compound & symmetry & system & functional & remark & result & experiment \\
\hline
Mg2AuCu & P4/mmm, no. 123 & - & r2SCAN & - & mean density of states in a window of roughly ±0.2 eV centred on EF 0.275 states/eV per atom; average Fermi velocity 11.74 10⁵ m/s; Drude plasma energy ħω_p averaged over directions 8.379 eV; ab-plane unscreened plasma frequency 8.415 eV; c-axis unscreened plasma energy 8.307 eV; direction-averaged ρλ 9.004 10⁻¹⁶ Ω m² & - \\
Ag2CdSiSSe3 & Cm, no. 8 & - & r2SCAN & without LO-TO splitting & ω_max(Γ) 472 cm⁻¹ & - \\
CaCu2P4 & I4/mmm, no. 139 & - & r2SCAN & - & ρ 3.861 g/cm^3; nearest-neighbor distance averaged over all atoms 2.364 Å; a 6.834 Å; unit-cell parameter c 5.361 Å; mean distance between the copper site and the 4 closest atoms 2.282 Å & - \\
CsCoS2 & Immm & -2.4% uniaxial strain along [001] & r2SCAN & - & lowest zone-center optical phonon frequency (negative if imaginary) 20.31 cm⁻¹ & - \\
Al2O3 & Pnma, no. 62 & - & r²SCAN+D3(BJ)-ATM & - & theoretical minimum direct energy gap 4.468 eV & Al2O3 (sapphire, R-3c): band gap 8.86 eV (perpendicular orientation) \\
NiInGe & F-43m, no. 216 & - & r2SCAN & - & electron-phonon coupling constant λ 0.405; 300 K electron mean free path 10.63 nm & - \\
h-BN & P6_3/mmc, no. 194 & - & r²SCAN+rVV10 & - & volume 8.8 Å3/atom & volume 9.04 Å³/atom (diffraction) \\
Ba2ZrGeO6 & P4/mmm, no. 123 & - & MACE-MPA-0 (machine-learned potential) & - & E_form -2.80 eV per atom & - \\
Al2SSe2 & Imm2, no. 44 & - & PET-OMat-S (machine-learned potential) & - & B0 24 GPa & - \\
Ti2Pt2GeSi & P-4m2, no. 115 & - & PBEsol & doubtful & total (electronic + ionic) dielectric constant 23.5 & - \\
RbSnH & Ama2, no. 40 & - & r2SCAN & - & B0 15 GPa & - \\
Ti2NbWN2 & P4mm, no. 99 & - & PBEsol & - & C33 297.6 GPa; C44 89.99 GPa; Drude plasma energy ħω_p averaged over directions 4.723 eV; ab-plane unscreened plasma frequency 5.602 eV; c-axis unscreened plasma energy 2.038 eV; direction-averaged ρλ 8.713 10⁻¹⁶ Ω m² & - \\